Simulation summary

| Formula | Space group | System | Method | Remark | Result | experimental value |
|---|---|---|---|---|---|---|
| MgSiO₃ | C2/m, #12 | - | MACE-MPA-0+D3(BJ) (machine-learned potential) | - | mean atomic volume 9 Å³ per atom | MgSiO3 (Pbca): volume = 10.42 Å³/atom (diffraction) |
| Ba₂RuNbO₆ | P4/mmm, #123 | (001) biaxial strain, ε∥ = +3%, ε⊥ = 0 | r2SCAN | - | net spin moment 0.1 μ_B/atom | - |
| KCrF₃ | I4/mcm, #140 | - | HSE06 | - | net spin moment 0.8 μ_B/atom | - |
| InB₂Sb₃ | Fmm2, #42 | - | HSEsol | - | computed VBM–CBM gap 0.0 eV | - |
| Ag₃In₃Bi₂ | Pm, #6 | (001) plane strained biaxially by +2% | r2SCAN | - | mean atomic volume 25 Å³ per atom | - |
| Nb₂W₅ | C2/m, #12 | (010) plane strained biaxially by -1.5% | PBEsol | - | mean atomic volume 16 Å³ per atom | - |
| PbZnNCl | P3m1, #156 | - | LDA | - | computed direct band gap 1.812 eV | - |
| Ge4SSeTe2 | Pm | +2.25% shear strain between [100] and [010] | LDA | doubtful: the gap is so narrow that the bands may be inverted | directionally averaged hole effective mass (harmonic mean) 0.189 m₀ | - |
| ordered Mg₀.₆Zn₀.₄O | R3̄m, #166 | P = 2 GPa | LDA | - | electron effective mass m* 0.32 m₀ | - |
| ordered MoSe₁.₅Te₀.₅ | P3m1, #156 | (0001) plane strained biaxially by +0.75% | PET-OMat-S+D3(BJ) (machine-learned potential) | - | strain energy per atom 1.452 meV atom⁻¹; average in-plane stress (tensile positive) 1.472 GPa | - |
| Hf₂ZrS₆ | - | nanosheet, -1% in-plane biaxial strain | PBEsol | - | average nearest-neighbor distance ⟨dNN⟩ 2.521 Å; separation of the outermost nuclei along the surface normal 2.933 Å; min. Zr–1NN distance 2.539 Å; distance from Zr to its farthest first-shell neighbor 2.544 Å | - |
| InFeO₃ | P6₃/mmc, #194 | (0001) plane strained biaxially by -3% | SCAN | - | density of states N(E) averaged over approximately EF ± 0.2 eV 0.242 states/eV per atom; spin polarization P close to the Fermi level 44.12 %; maximum spin magnetic moment on a single atom 4.048 μ_B | - |
| TiSnSe₄ | P3m1, #156 | P = 1.5 GPa | PBE0 | doubtful: the step to a band edge, which was taken from another method's bands, may not hold here | computed VBM–CBM gap 1.1 eV | - |
| ZnAl₂O₄ spinel | Fd3̄m, #227 | -2.4% uniaxial deformation along [001] | MACE-MPA-0 (machine-learned potential) | - | mean atomic volume 10 Å³ per atom | unstrained ZnAl2O4 (Fd-3m): volume = 9.44 Å³/atom (diffraction) |
| ordered Zr₀.₂₅Ti₀.₇₅N | R3̄m, #166 | (0001) plane strained biaxially by -1.6% | PBEsol | - | unit-cell edge length a 2.990 Å; c-axis length 30.17 Å; density 6.201 g cm⁻³; average nearest-neighbor distance ⟨dNN⟩ 2.116 Å; min. Zr–1NN distance 2.237 Å; distance from Zr to its farthest first-shell neighbor 2.237 Å | - |
| ordered Ge₁.₅Si₁.₅N₄ | R3, #146 | - | PET-OMat-S+D3(BJ) (machine-learned potential) | - | shear modulus (VRH average) 121.3 GPa; VRH-averaged elastic modulus E 308.2 GPa; c11 414.3 GPa; c12 138.5 GPa; c13 114.0 GPa; c33 451.7 GPa | - |